Q: What does DFT (PBEsol) give for CdSrSi in I4̄m2 (remark: without LO-TO splitting)?
A: The ω_max(Γ) is 373 cm-1.

Task: estimate the hybrid DFT (HSE06) result for SnMnCa in P4/nmm (remark: not the ground state).
Answer: calculated VBM–CBM gap 0.0 eV

Task: estimate the optB88-vdW result for NbTaCa₄N₆ in C2.
Answer: heat of formation -1.5 eV per atom

Q: What does DFT (r2SCAN) give for Sc₅Te in P4/mmm?
A: The ρλ along the c-axis is 24.68 10⁻¹⁶ Ω m².

Task: estimate the GFN1-xTB (tight binding) result for AlB4N3P2 in R3m (-3% biaxial strain in the (0001) plane, other dimensions held).
Answer: strain energy 26.38 meV/atom and mean in-plane stress (negative in compression) -15.84 GPa

Q: What does hybrid DFT (HSE06) give for MgPb₂S₂Se in I4/mmm?
A: The calculated min. direct gap is 1.817 eV.

Task: estimate the DFT (r2SCAN) result for Zr₃Cd₂O₈ in C2/m (under uniaxial strain of -0.8% in the [001] direction).
Answer: atomic volume 14 Å^3/atom

Experimentally, LiZnPS4 (I-4) has a volume of 20.96 Å³/atom (diffraction).
Task: estimate the DFT (PBEsol) result for lithium zinc thiophosphate in I4̄.
Answer: atomic volume 21 Å^3/atom